First-principles data

With HSE06@PBE, we obtain for a (112̄0) slab of MgSnSSe in No. 160 (7.8 Å film) a calculated band gap of 1.92 eV.
With HSE06@PBE, we obtain for a 2D form of ordered Mo₀.₅W₀.₅S₂ in No. 8 (3 layers) a calculated band gap of 1.55 eV. Experiment gives Mo0.5W0.5S2 (alloy, P63/mmc) an optical gap of 1.87 eV (1 layer, reflectance contrast at room temperature).
Calculations on Al₂B₃As₅ in No. 8 with HSE06@PBE yield a calculated band gap of 1.22 eV.
Calculations on a 2D form of TaMoS₄ in No. 8 (1 layer) with optB88-vdW yield a calculated band gap of 0.00 eV.
With HSE06@PBE, we obtain for Li₄H₃O₃Br in No. 11 a calculated band gap of 6.14 eV.
Calculations on a 2D form of alpha-GeSe (2 layers) with HSE06@PBE yield a calculated band gap of 1.48 eV. Experiment gives GeSe (Pnma) a band gap of 1.26 eV (nanostructure, 4 layers, diffuse reflectance).
With LDA, we obtain for a (112̄0) slab of WP in No. 187 (6.4 Å film) a calculated band gap of 0.00 eV. In the lab, bulk WP (Pnma) shows a band gap of 0 eV (a metal, no gap).
With GGA-PBE, we obtain for ScPO4 in I-4 a calculated band gap of 5.15 eV. When ScPO4 (I41/amd) is measured, the optical gap is 7.0 eV (single crystal, excitonic).
With HSE03, we obtain for a 2D form of ordered SnS₀.₅Se₁.₅ a calculated band gap of 1.38 eV.
With GGA-PBE, we obtain for a (001) slab of beta-MnB (8.1 Å film) a calculated band gap of 0.00 eV. In the lab, bulk MnB (Pnma) shows a band gap of 0 eV (a metal, no gap).
Calculations on a (100) slab of MgZn₂SeTe₂ in No. 44 (4.3 Å film) with GLLB-SC yield a calculated band gap of 3.99 eV.
Calculations on the (100) surface of LiCu3 in I4/mmm (3.6 Å film) with GGA-PBE yield a calculated band gap of 0.00 eV.
With PBE+D3, we obtain for a (101̄0)-cut slab of ZnTe (about 11 Å thick, with S for the outermost Te) a calculated band gap of 1.23 eV.
With LDA, we obtain for Cd₃InGaSnO₈ in No. 8 a calculated band gap of 0.39 eV.
With r2SCAN+D3(BJ), we obtain for MoSe₂ in No. 11 a calculated band gap of 0.00 eV. When MoSe2 (2H, P63/mmc) is measured, the band gap is 1.1 eV (bulk, indirect).
With r²SCAN, we obtain for a sheet of Nb2CS2 a calculated band gap of 0.00 eV.
With GGA-PBE, we obtain for a (112̄0) slab of wurtzite MgTe (9.2 Å film) a calculated band gap of 2.66 eV. In the lab, bulk MgTe (β, wurtzite, P63mc) shows a band gap of 3.49 eV (direct).
With PW91, we obtain for Ce in No. 225 a calculated band gap of 0.00 eV. Experiment gives Ce (β, hexagonal, P63/mmc) a band gap of 0 eV (metallic, no gap).
With LDA, we obtain for a 2D form of SnSb₂Te₄ in No. 166 (1 layer) a calculated band gap of 0.61 eV.
With HSE06@PBE, we obtain for CsI₃ in No. 62 a calculated band gap of 2.70 eV. Experiment gives it a band gap of 1.79 eV (single crystal).
Calculations on SiO₂ in No. 82 with LDA yield a calculated band gap of 5.50 eV. As measured, SiO2 (phase not stated) has a band gap of 9.0 eV (300 K).
Calculations on a 2D form of HfSnSe₄ with HSEsol (remark: doubtful: the step to a band edge, which was taken from another method's bands, may not hold here) yield a calculated band gap of 0.00 eV.
With HSE06+D3(BJ), we obtain for the (11-20) surface of wurtzite CuCl in P63mc (7.6 Å film) a calculated band gap of 3.12 eV. As measured, bulk CuCl (F-43m) has a band gap of 3.4 eV.
Calculations on ordered Ta₀.₄Nb₀.₆N in No. 38 with GGA-PBE yield a calculated band gap of 0.00 eV.